Formula & Space group & Functional & Average volume per atom [Å³ per atom] & experiment \\
\hline
trigonal YGaI & P$\bar{3}$m1 & r²SCAN+rVV10 & 28.6 & - \\
ErNi2Ge2 & I4/mmm & r2SCAN & 15.6 & - \\
cubic LaAcMg$_4$ & F$\bar{4}$3m & r2SCAN & 29.4 & - \\
tetragonal YNi$_2$Ge$_2$ & I4/mmm & r2SCAN & 15.9 & - \\
2H-niobium diselenide & - & optB86b-vdW & 21.5 & volume = 21.44 Å³/atom (diffraction) \\
trigonal LiZnAlF$_6$ & P312 & r2SCAN & 9.9 & - \\
BaCa3Au4 & P4/mmm & PBE & 26.0 & - \\
tetragonal Cs$_3$W$_2$Mo$_4$As$_6$ & I4/mmm & r2SCAN & 24.4 & - \\
orthorhombic thorium ditelluride & Pnma & r²SCAN+rVV10 & 31.5 & - \\
TbZrSb & I4/mmm & r²SCAN+rVV10 & 25.2 & - \\
monoclinic Tc$_2$P$_3$ & C2/m & r2SCAN & 14.3 & - \\
tetragonal Ba$_2$CaLaSi$_2$ & P$\bar{4}$m2 & PBE & 34.6 & - \\